Calculated properties

crystal & space group & system & method & remark & average volume per atom [Å³/atom] & expt. \\
\hline
ZrGe & P6₃/mmc & - & r2SCAN & - & 21.5 & - \\
LuNb₂Al₄ & I4/mmm & - & PBEsol & - & 17.9 & - \\
quartz-type GeO₂ & - & ε_[0001] = -1%, uniaxial & AM05 & - & 13.5 & unstrained GeO2 (P3221): volume 13.53 Å³/atom (diffraction) \\
MoWGe₂Si₂ & C2/m & under an applied pressure of 2.5 GPa & PBEsol & - & 14.0 & - \\
LaCr12 & I4/mmm & - & PET-OMat-S (machine-learned potential) & - & 13.4 & - \\
AgInTe2 & I-42d & -0.5% biaxial strain in the (100) plane & CHGNet 0.3.0 (machine-learned potential) & - & 35.3 & unstrained AgInTe2 (I-42d): volume 33.02 Å³/atom (diffraction) \\
NiCN2 & P63/mmc & - & PBEsol & - & 9.0 & volume 9.98 Å³/atom (293 K, diffraction) \\
C₂H₁₀N₂OS₃W & P2₁/c & - & r2SCAN+D3(BJ) & - & 11.4 & volume 11.75 Å³/atom (293 K, diffraction) \\
Fe2PtNiN & P4/mmm & at 10 GPa & HSE06 & - & 11.1 & - \\
AgCu & P4/mmm & ε_[110] = -2.25%, uniaxial & OFR2 & - & 14.1 & - \\
BaNb7O9 & P4/mmm & - & PBEsol & - & 12.7 & volume 12.86 Å³/atom (diffraction) \\
MnFe3Co2Ni4 & Pmm2 & - & r2SCAN & - & 11.4 & - \\
MoFeIr₂ & Pmmm & - & SevenNet-0 (machine-learned potential) & not the ground state & 14.2 & - \\
Au₃InSn₂ & P6/mmm & - & r2SCAN-L & - & 24.8 & - \\
NaCuZrS₃ & Cmcm & - & SevenNet-0 (machine-learned potential) & - & 19.9 & - \\
TiAu₄ & I4/m & ε_[100] = +1%, uniaxial & PET-OMAD-S (machine-learned potential) & - & 16.5 & - \\